First-principles data

Compound; Symmetry; System; experiment; Functional; Remark; Result
HoMnPS; P1̄, no. 2; -; -; r2SCAN+rVV10; 4f moments left out; "maximum on-site magnetic moment 4.05 μ_B; saturation magnetisation μ_0M_s 0.00 T; magnitude of the spin polarisation of the Fermi-level density of states 0.00 %; min(E_non-FM) − EFM -157 meV per magnetic atom"
YMo₄N₅; C2/m, no. 12; -; -; DFT-r2SCAN; the magnetic order is undecided; magnetic moment 0.00 μB/atom
MgSiO3; C2/m; -; MgSiO3 (Pbca): electronic permittivity 2.69 (along b, 60 K, polarised infrared reflectance); DFT-r2SCAN; -; r2SCAN-calculated ε_inf 2.81
K₂SrTc₂O₅F₂; P2₁/m, no. 11; -; -; DFT-HSE06; -; computed minimum vertical gap between the valence and conduction bands 3.00 eV
Cs₂CI; I4̄2d, no. 122; -; -; DFT-r2SCAN; -; incompressibility 13 GPa
LuAg3Sb2; P-3m1; no spin; -; r2SCAN+rVV10; -; average volume per atom 21.9 Å^3/atom
WMoO6; P212121; -; -; DFT-HSE06; -; average volume per atom 16.9 Å^3/atom
NiBTe₃; P1̄, no. 2; -; -; r2SCAN+rVV10; -; magnetic moment 0.00 μB/atom
V₂Fe₄ZnSi; P4/mmm, no. 123; -; -; DFT-r2SCAN; -; "elastic shear modulus 102 GPa; Young's modulus E 253 GPa"
wurtsalt ZnZrN₂; P3m1, no. 156; -; -; DFT-r2SCAN; -; "elastic shear modulus 89 GPa; Young's modulus E 231 GPa"
KCoO₂; Pna2₁, no. 33; -; -; r2SCAN+U; -; formation energy -1.41 eV/atom
germanium selenide; P2₁3, no. 198; -; -; DFT-r2SCAN; -; "elastic shear modulus 12.4 GPa; Young's modulus E 29.3 GPa"
Lu₂MoO₅; C2/m, no. 12; -; -; DFT-r2SCAN; -; average volume per atom 12.7 Å^3/atom
CrTa17N9; P1; (010) surface; -; DFT-r2SCAN; -; E_surf 3.10 J/m^2
MnZr₃N₅; P6₃/mmc, no. 194; -; -; DFT-r2SCAN; -; average volume per atom 12.0 Å^3/atom
AgZnGaSe₃(001) surface; Cm, no. 8; -; -; r2SCAN+rVV10; -; E_surf 0.55 J/m^2